Calculations on aluminum arsenide (+0.5% (001) biaxial strain) with HSE06@PBE yield a calculated band-gap energy of 2.09 eV. Experimentally, unstrained AlAs (zinc blende, F-43m) has a band gap of 2.2 eV (300 K).
Calculations on γ-Au5Zn8 (I-43m, No. 217) with PBE yield a calculated band-gap energy of 0.00 eV.
With r²SCAN+rVV10, we obtain for CSi3 (P3m1, No. 156) (-1% (0001) biaxial strain) a calculated band-gap energy of 0.00 eV.
With HSE06@PBE, we obtain for a two-dimensional crystal of arsenic tritelluride (+4.8% in-plane biaxial strain) a calculated band-gap energy of 0.63 eV.
Calculations on V2SSe2 (P-3m1, No. 164) (at 1 gigapascals) with PBE+D3(BJ) yield a calculated band-gap energy of 0.00 eV.
Calculations on Al4B4N4As3P (P-6m2, No. 187) (+4.5% (0001) biaxial strain) with PBE+D3(BJ) yield a calculated band-gap energy of 0.00 eV.
Calculations on AgCuHgI4 (P222) with PBE+D3 yield a calculated band-gap energy of 0.65 eV.
Calculations on monoclinic zirconium dioxide (uniaxial strain ∥ [010]: -1%) with HSE06@PBE yield a calculated band-gap energy of 5.59 eV. In the lab, unstrained ZrO2 (P21/c) shows a band gap of 5.3 eV.
Calculations on PbTeO3 (P21/m) (-1% uniaxial strain along [010]) with HSE06@PBE yield a calculated band-gap energy of 3.44 eV.
With revPBE+D3(BJ), we obtain for TlAsI4 (Cmmm, No. 65) (keeping the TlSbI4 lattice) a calculated band-gap energy of 0.50 eV.
Calculations on Ti2N2O (Cmc2_1, No. 36) with LDA yield a calculated band-gap energy of 2.00 eV.
With HSE06@PBE, we obtain for MoSSe (P3m1) a calculated band-gap energy of 0.88 eV. Experimentally, MoSSe (P3m1) has an optical gap of 1.78 eV (film, 1 layer, 0 K, photoluminescence of the neutral exciton).
Calculations on titanium dioxide (P4_2/nmc, No. 137) (keeping the HfO2 lattice) with r2SCAN yield a calculated band-gap energy of 2.26 eV. When unstrained TiO2 (phase not stated) is measured, the band gap is 3.0 eV (298 K).
Calculations on CdZn3S4 (P3m1, No. 156) with HSE06@PBE yield a calculated band-gap energy of 2.52 eV. In experiments on Cd0.25Zn0.75S (alloy, P63mc), the band gap is 3.2 eV (film, optical absorption).
With LDA, we obtain for BaSrHfTiO6 (P4/nmm) a calculated band-gap energy of 1.76 eV.
With HSE06, we obtain for Zn2GeHfO6 (R3, No. 146) (+1.6% equibiaxial strain in (0001), other strain components zero) a calculated band-gap energy of 4.35 eV.
Calculations on CdCuO2 (P3m1, No. 156) (uniaxial strain ∥ [0001]: +0.8%) with LDA yield a calculated band-gap energy of 0.00 eV.
With LDA, we obtain for strontium stannate (Imma, No. 74) (-1.5% (001) biaxial strain) a calculated band-gap energy of 1.71 eV. When unstrained SrSnO3 (Pnma) is measured, the band gap is 4.1 eV.
Calculations on elpasolite-type Cs2AgInF6 (uniaxial strain ∥ [001]: +1.5%) with PBEsol yield a calculated band-gap energy of 1.84 eV.
With optB88-vdW, we obtain for sodium iron arsenide (P4/nmm, No. 129) (+1.2% (001) biaxial strain) a calculated band-gap energy of 0.00 eV.
With HSE06, we obtain for PbCd2SeTe2 (Imm2) a calculated band-gap energy of 1.42 eV.
Calculations on MgAl3B8 (Fmmm, No. 69) with r2SCAN yield a calculated band-gap energy of 0.00 eV.
Calculations on W2MoO9 (Cmmm, No. 65) (+2.25% (001) biaxial strain) with PBEsol yield a calculated band-gap energy of 0.17 eV.
With HSE06, we obtain for Cr2SbTe (P-6m2) (+1.2% biaxial strain in the (0001) plane) a calculated band-gap energy of 0.00 eV.
Calculations on CsTlP2S6 (Imm2) (+2.4% biaxial strain in the (100) plane) with GLLB-SC yield a calculated band-gap energy of 3.40 eV.
Calculations on InGaSSe (P3m1) (+1.5% biaxial strain in the (0001) plane) with LDA yield a calculated band-gap energy of 0.34 eV.
Calculations on FeCoB (Fmmm, No. 69) (strained +3% in shear between [010] and [100]) with PBEsol yield a calculated band-gap energy of 0.00 eV.
With mBJ, we obtain for SiGe7 (Pmm2) (-0.5% biaxial strain in the (001) plane) a calculated band-gap energy of 0.43 eV.
With GW (G0W0@PBE), we obtain for anatase hafnia a calculated band-gap energy of 6.38 eV. In the lab, HfO2 (phase not stated) shows a band gap of 5.6 eV (approximate, gate dielectric).
Calculations on copper manganese antimonide (F-43m, No. 216) (keeping the MnPtSb lattice) with PBE yield a calculated band-gap energy of 0.00 eV. Experiment gives unstrained MnCuSb (F-43m) a band gap of 0 eV (a metal, no gap).
Calculations on boron subphosphide (R-3m, No. 166) (at 1.5 gigapascals) with PBE yield a calculated band-gap energy of 2.48 eV. Measurements on B6P (R-3m) at ambient pressure find a band gap of 3.3 eV (300 K, indirect).
With r²SCAN+D3(BJ)-ATM, we obtain for Sc2InGaO6 (R3) (-1% biaxial strain in the (11-20) plane) a calculated band-gap energy of 4.47 eV.